PBEsol gives Ru8Cu2NiCo3Pt2 (I4mm) a crystal density of 12.85 g/cm³, a mean distance to the closest neighbouring atom of 2.561 Å, a lattice parameter along the a axis of 3.703 Å, a unit-cell parameter c of 29.42 Å, a Ni–neighbour distance averaged over the 12 closest atoms of 2.571 Å and a Co–neighbour distance averaged over the 12 closest atoms of 2.566 Å. PET-OMat-S (machine-learned potential) gives Pt on the Hg site in cinnabar-type mercury selenide (1 out of 12) (remark: doubtful: it includes the strain energy of another functional's geometry) a substitutional energy of 0.82 eV. PBEsol+DMFT gives Au2Pd8Te (100) (C2/m) (thickness t = 6.9 Å) a largest long-lived d-shell local moment in the paramagnetic state of 0.059 μB, a largest instantaneous d-shell magnetic moment of 0.676 μB and a mass enhancement m*/m of 1.090. PBEsol gives a (110)-oriented film of SnCa3Se4 (around 12 Å thick, {100} surface in the parent cubic setting) an electron affinity χ of 2.76 eV. HSE06 predicts that MoZr2HfC4 (010) (C2/m) (thickness t = 4.8 Å) has a WF of 3.62 eV. PBEsol gives Bi on the Ti site in ZnTi2N (P6_3/mmc) (25% Bi substitution) a mean density of states in a window of roughly ±0.4 eV centred on E_F of 0.459 states/eV per atom. LDA gives TeO3 (R-3c) a calculated band gap of 1.50 eV. In the lab, it shows a band gap of 3.25 eV (VF3-type rhombohedral (phase I, beta-TeO3), powder). B3PW91 predicts that Zn3Sr2Ba2F14 (P3) (remark: doubtful: it includes the strain energy of another functional's geometry) has an alloy formation enthalpy from the P-62m parent compounds Sr4Zn3F14 and Ba4Zn3F14 of 3.322 meV per atom. HSE06 gives IrNaK2H6 (Fm-3m) a calculated smallest valence-to-conduction band gap at the same k-point of 3.858 eV. HSE12 predicts that Zn3Se2Te (010) (Cc) (thickness t = 12.3 Å) has an electron affinity χ of 3.37 eV. HSE06+D3(BJ) gives I on the S site in Bi2Cu2LaS2O4 (C2/m) (1 out of 8) a substitutional energy of -0.85 eV. r²SCAN predicts that Pd8MnV2 (C2/m) has a lattice parameter along the a axis of 13.89 Å, a cell length b of 3.928 Å, a unit-cell parameter c of 6.166 Å, a crystal density of 10.35 g/cm³, a mean distance to the closest neighbouring atom of 2.665 Å and a β angle of the conventional unit cell of 105.9 °. r²SCAN gives Ag2ThBa2Se5 (C2/m) a mean atomic volume of 29.2 Å^3/atom. r2SCAN+D3(BJ) predicts that I on the S site (site 2 of 3) in Cu2AgPS4 (Pmn2_1) (1 out of 16) has a total magnetic moment per cell of 1 μB and a largest atomic spin magnetic moment of 0.218 μB. PBEsol gives YTe2 (100) (P4/nmm) (thickness t = 19.7 Å) (remark: doubtful) a mean density of states in a window of roughly ±0.2 eV centred on E_F of 0.240 states/eV per atom. r²SCAN gives neutral Si on the Co site in CoCu2SiO5 (C2/m) (36-atom host supercell) (remark: doubtful) a total magnetic moment per cell of 15 μB.